Calculated properties

According to PBEsol, the (110) surface plane of CoPt$_{2}$Ni (space group P4/mmm) (7.5 Å film) has a magnetization M of 0.80 μ_B/atom.
At the BEEF-vdW level, the (100) surface plane of PuTe$_{2}$ (space group P4/nmm) (10.9 Å film) shows a magnetization M of 1.61 μ_B/atom.
At the r2SCAN level, the (100) DyNi2Ge2 surface (space group I4/mmm, tetragonal) (8.1 Å film) shows a magnetization M of 0.95 μ_B/atom.
According to r²SCAN+rVV10, the (110) surface plane of Ta$_{2}$Nb$_{2}$CrN$_{5}$ (space group I4mm) (6.5 Å film) (remark: not the ground state) has a magnetization M of 0.31 μ_B/atom.
According to r2SCAN, the (11$\bar{2}$0) surface plane of LiUO$_{3}$ (space group R3c) (10.8 Å film) has a magnetization M of 0.20 μ_B/atom.
At the LDA level, the (001) surface plane of LaCoGe$_{2}$ (space group Cmcm) (10.5 Å film) shows a magnetization M of 0.00 μ_B/atom.
At the PBEsol+SOC level, cubic double perovskite Sr$_{2}$CrNbO$_{6}$ (remark: not the ground state) shows a magnetization M of 0.30 μ_B/atom.
According to HSE06, the (110) surface plane of MgSc$_{2}$Mn (space group P4/mmm) (8.9 Å film) has a magnetization M of 0.68 μ_B/atom.
At the r2SCAN level, Cs4IrO4 (space group C2/m) shows a magnetization M of 0.33 μ_B/atom.
At the PBEsol level, the (11-20) surface of CoPtNi3 (space group R3m) (5.1 Å film) shows a magnetization M of 0.83 μ_B/atom.
At the LDA level, the (110) surface plane of Cr$_{3}$Pd$_{2}$ (space group I4/mmm) (5.9 Å film) (remark: doubtful) shows a magnetization M of 0.63 μ_B/atom.
At the AM05 level, the (110) surface of LaTa2Fe3 (space group P4/mmm) (4.3 Å film) shows a magnetization M of 0.45 μ_B/atom.
According to r2SCAN, Rh$_{6}$CuNiAl$_{4}$ (space group I4/mmm) has a magnetization M of 0.15 μ_B/atom.
According to r2SCAN, Ti$_{5}$Co$_{7}$ (space group P$\bar{3}$m1) (remark: doubtful) has a magnetization M of 0.41 μ_B/atom.
At the HISS level, zircon TbVO$_{4}$ shows a magnetization M of 1.00 μ_B/atom.
According to r2SCAN, Fe$_{2}$AlB$_{2}$ (space group Cmmm) has a magnetization M of 0.60 μ_B/atom. Measurements on it find a saturation moment per atom of 0.48 μB (2 K, saturation magnetisation).
At the WC level, FeNi$_{2}$ (space group I4/mmm) shows a magnetization M of 1.25 μ_B/atom. In the lab, FeNi2 (alloy, Fm-3m) shows a saturation moment per atom of 1.444 μB (2 K, SQUID).
According to HSE06, the (11$\bar{2}$0) surface plane of Mn$_{2}$ZnC (space group R$\bar{3}$m) (8.4 Å film) has a magnetization M of 1.50 μ_B/atom.
According to r2SCAN, the (10$\bar{1}$0) surface plane of MnNi$_{3}$Ga$_{2}$ (space group P$\bar{3}$m1) (10.5 Å film) has a magnetization M of 0.77 μ_B/atom.
According to HSE06, the (110) surface plane of TaCoAl$_{2}$ (space group P4/mmm) (8.0 Å film) has a magnetization M of 0.28 μ_B/atom.
At the SOGGA level, the (110) surface plane of Ti$_{4}$CoZn$_{3}$ (space group P4/mmm) (10.7 Å film) shows a magnetization M of 0.22 μ_B/atom.
According to r2SCAN, the (100) surface plane of Pt$_{3}$Ni$_{7}$ (space group C2/m) (12.8 Å film) has a magnetization M of 0.71 μ_B/atom.
According to HISS, the (100) surface plane of EuPdGe$_{3}$ (space group I4mm) (6.6 Å film) has a magnetization M of 1.43 μ_B/atom.
At the HSE06 level, a (110)-oriented slab of MnFeAl$_{2}$ (about 8 Å thick) shows a magnetization M of 1.51 μ_B/atom.